{"formula": "Cu3In2GaSe6", "sg": "P-4m2, no. 115", "case": "-1% biaxial strain parallel to (001)", "xc": "PBEsol", "unit-cell parameter a [angstrom]": 4.003, "lattice constant c [angstrom]": 17.29, "mass density [g/cm³]": 5.776, "mean NN distance [angstrom]": 2.426, "shortest Se–X distance (X in the first shell) [angstrom]": 2.379, "maximum distance from Se to its first-shell neighbors [angstrom]": 2.604}
{"formula": "Ge2Sb2Se2Te3", "sg": "Cm, no. 8", "case": "uniaxial [100] strain of +0.5%", "xc": "r2SCAN", "unit-cell parameter a [angstrom]": 13.58, "b-axis lattice constant [angstrom]": 5.910, "lattice constant c [angstrom]": 9.655, "mass density [g/cm³]": 5.604, "mean NN distance [angstrom]": 2.713, "shortest Sb–X distance (X in the first shell) [angstrom]": 2.710}
{"formula": "WMo2", "sg": "C2/m, no. 12", "xc": "PBEsol", "unit-cell parameter a [angstrom]": 9.411, "b-axis lattice constant [angstrom]": 4.440, "lattice constant c [angstrom]": 5.430, "mass density [g/cm³]": 13.47, "mean NN distance [angstrom]": 2.714, "β (conventional cell) [deg]": 125.2}
{"formula": "In8Te3Se3S2", "sg": "P3m1", "xc": "PBE+D3(BJ)", "unit-cell parameter a [angstrom]": 4.095, "lattice constant c [angstrom]": 33.58, "mass density [g/cm³]": 5.457, "mean NN distance [angstrom]": 2.693}
{"formula": "SiO2", "sg": "Fd-3m, no. 227", "xc": "PBEsol", "unit-cell parameter a [angstrom]": 7.435, "mass density [g/cm³]": 1.942, "mean NN distance [angstrom]": 1.610, "shortest Si–X distance (X in the first shell) [angstrom]": 1.610, "maximum distance from Si to its first-shell neighbors [angstrom]": 1.610, "expt.": "a = 7.18 Å (cristobalite, single crystal, cubic), density 2.22 g/cm³ (α-cristobalite (high-temperature form))"}
{"formula": "Bi2ScAlO6", "sg": "P4/mmm, no. 123", "case": "at a pressure of 3 GPa", "xc": "PBEsol", "unit-cell parameter a [angstrom]": 3.900, "lattice constant c [angstrom]": 7.661, "mass density [g/cm³]": 8.349, "mean NN distance [angstrom]": 2.051, "shortest Al–X distance (X in the first shell) [angstrom]": 1.794, "maximum distance from Al to its first-shell neighbors [angstrom]": 1.950}
{"formula": "Mo2GaC MAX phase", "sg": "P6_3/mmc, no. 194", "case": "+2.4% biaxial strain parallel to (0001)", "xc": "r2SCAN", "unit-cell parameter a [angstrom]": 3.134, "lattice constant c [angstrom]": 12.72, "mass density [g/cm³]": 8.402, "mean NN distance [angstrom]": 2.282, "shortest Mo–X distance (X in the first shell) [angstrom]": 2.129, "maximum distance from Mo to its first-shell neighbors [angstrom]": 2.129, "expt.": "unstrained Mo2GaC (P63/mmc): a = 3.01, c = 13.18 Å (powder), density 8.79 g/cm³ (theoretical density from lattice parameters)"}
{"formula": "NbSe2", "case": "sheet", "xc": "PBE", "unit-cell parameter a [angstrom]": 3.474, "mean NN distance [angstrom]": 2.615, "vertical height h between the lowest and highest atoms [angstrom]": 3.356, "shortest Nb–X distance (X in the first shell) [angstrom]": 2.615, "maximum distance from Nb to its first-shell neighbors [angstrom]": 2.615}
{"formula": "NbOS", "sg": "Cmmm, no. 65", "case": "at a pressure of 3 GPa", "xc": "PBE", "unit-cell parameter a [angstrom]": 6.741, "b-axis lattice constant [angstrom]": 8.569, "lattice constant c [angstrom]": 3.190, "mass density [g/cm³]": 5.082, "mean NN distance [angstrom]": 2.180, "shortest O–X distance (X in the first shell) [angstrom]": 2.043}
{"formula": "beta-SnF2", "sg": "P212121", "case": "+2% uniaxial strain along [100]", "xc": "rev-vdW-DF2", "unit-cell parameter a [angstrom]": 4.765, "b-axis lattice constant [angstrom]": 5.328, "lattice constant c [angstrom]": 8.239, "mass density [g/cm³]": 4.976, "mean NN distance [angstrom]": 2.146, "shortest Sn–X distance (X in the first shell) [angstrom]": 2.141, "expt.": "SnF2 (P212121): a = 4.989, b = 5.139, c = 8.478 Å (powder, diffraction, on the paper's own axes); unstrained SnF2 (C2/c): density 4.85 g/cm³ (293 K)"}
{"formula": "Pt2GeSi", "sg": "Pmma, no. 51", "xc": "r2SCAN", "unit-cell parameter a [angstrom]": 4.950, "b-axis lattice constant [angstrom]": 4.955, "lattice constant c [angstrom]": 4.991, "mass density [g/cm³]": 13.32, "mean NN distance [angstrom]": 2.465, "shortest Ge–X distance (X in the first shell) [angstrom]": 2.464}
{"formula": "Pt3Pd", "sg": "Cmmm", "case": "-1% uniaxial strain along [100]", "xc": "PBEsol", "unit-cell parameter a [angstrom]": 5.483, "b-axis lattice constant [angstrom]": 7.855, "lattice constant c [angstrom]": 2.759, "mass density [g/cm³]": 19.33, "mean NN distance [angstrom]": 2.741, "shortest Pd–X distance (X in the first shell) [angstrom]": 2.741}
{"formula": "Na3SbS4", "sg": "I-43m, no. 217", "xc": "PBEsol", "unit-cell parameter a [angstrom]": 7.101, "mass density [g/cm³]": 2.958, "mean NN distance [angstrom]": 2.566, "shortest Na–X distance (X in the first shell) [angstrom]": 2.915, "maximum distance from Na to its first-shell neighbors [angstrom]": 2.915, "expt.": "a = 7.191 Å (cubic)"}
{"formula": "LuTaO4", "sg": "Pmn2_1, no. 31", "xc": "PBEsol", "unit-cell parameter a [angstrom]": 3.966, "b-axis lattice constant [angstrom]": 6.472, "lattice constant c [angstrom]": 9.797, "mass density [g/cm³]": 5.545, "mean NN distance [angstrom]": 1.929, "expt.": "LuTaO4 (phase not stated): density 9.75 g/cm³"}
{"formula": "TaNbP2", "sg": "Imm2, no. 44", "case": "-2% biaxial strain parallel to (010)", "xc": "PBEsol", "unit-cell parameter a [angstrom]": 3.241, "b-axis lattice constant [angstrom]": 3.383, "lattice constant c [angstrom]": 11.07, "mass density [g/cm³]": 9.191, "mean NN distance [angstrom]": 2.494, "shortest P–X distance (X in the first shell) [angstrom]": 2.481}
{"formula": "HfSnGeSiO8", "sg": "P-1, no. 2", "xc": "LDA", "unit-cell parameter a [angstrom]": 4.546, "b-axis lattice constant [angstrom]": 5.416, "lattice constant c [angstrom]": 5.423, "mass density [g/cm³]": 7.123, "mean NN distance [angstrom]": 1.852}